Calculated properties

crystal & symmetry & system & functional & volume [Å³/atom] & measured \\
\hline
rutile rhodium dioxide & - & - & DFT (r2SCAN) & 10 & - \\
InAlNSb & R3m & - & PBE+D3(BJ) & 22 & - \\
Mg3In & P63/mmc & - & PET-OMat-S (machine-learned potential) & 23 & - \\
A15 V$_{3}$Au & - & - & DFT-PBEsol & 14 & V3Au (Pm-3m): volume 15.57 Å³/atom (diffraction) \\
wurtzite BP & P63mc & - & DFT-PBEsol & 12 & BP (F-43m): volume 11.77 Å³/atom (diffraction) \\
ordered Mg$_{0.5}$Zn$_{0.5}$O & P$\bar{6}$m2, hexagonal & (0001) in-plane biaxial strain of -1% & CHGNet 0.3.0 (machine-learned potential) & 11 & - \\
purple plague (AuAl2) & Fm-3m & - & DFT (r2SCAN) & 18 & volume 18.00 Å³/atom (diffraction) \\
hcp zinc & - & - & DFT-PBE & 14 & volume 15.21 Å³/atom (diffraction) \\
CaCuO2 & P4/mmm & - & SevenNet-l3i5 (machine-learned potential) & 12 & - \\
B$_{2}$PSb & R3m, rhombohedral & (0001) in-plane biaxial strain of +2% & DFT-PBEsol & 15 & - \\
cadmium platinum fluoride CdPtF$_{6}$ & R$\bar{3}$, rhombohedral & - & PET-OMAD-S (machine-learned potential) & 14 & volume 13.82 Å³/atom (diffraction) \\
ordered ZnSe$_{0.5}$S$_{0.5}$ & P$\bar{4}$m2, tetragonal & - & DFT-PBEsol & 21 & - \\
antifluorite potassium sulphide & - & - & DFT-PBEsol & 33 & volume 33.65 Å³/atom (diffraction) \\
NaI (sodium iodide) & Fm$\bar{3}$m, cubic & - & DFT-PBE & 35 & volume 33.90 Å³/atom (diffraction) \\
Ti$_{2}$CuAl intermetallic & I4/mmm, tetragonal & - & EAM (force field) & 16 & - \\
rhombohedral antimony & R$\bar{3}$m, rhombohedral & (0001) in-plane biaxial strain of -1% & PET-OMAD-S (machine-learned potential) & 29 & unstrained Sb (R-3m): volume 30.20 Å³/atom (diffraction) \\
zinc blende gallium arsenide & F$\bar{4}$3m, cubic & - & WC & 23 & volume 22.59 Å³/atom (diffraction) \\
AlSb (aluminum antimonide) & F$\bar{4}$3m, cubic & pressurized to 4 GPa & PET-OMAD-S (machine-learned potential) & 27 & AlSb (F-43m) at ambient pressure: volume 28.86 Å³/atom (diffraction) \\
ruthenium molybdenum nitride RuMo$_{3}$N$_{4}$ & P$\bar{6}$m2, hexagonal & - & DFT (r2SCAN) & 10 & - \\
cadmium silicide CdSi$_{2}$ & P$\bar{3}$m1, trigonal & - & DFT (r2SCAN) & 20 & - \\
Nb2W2CN & P4mm & - & RPBE & 13 & - \\
Nb4Fe4SbAs3 & P-43m & - & DFT-PBEsol & 15 & - \\
Li8PbO6 & R-3 & - & DFT-PBEsol & 9 & volume 9.24 Å³/atom (diffraction) \\
ordered In$_{0.75}$Ga$_{0.25}$N & P$\bar{4}$m2, tetragonal & - & DFT-PBEsol & 14 & - \\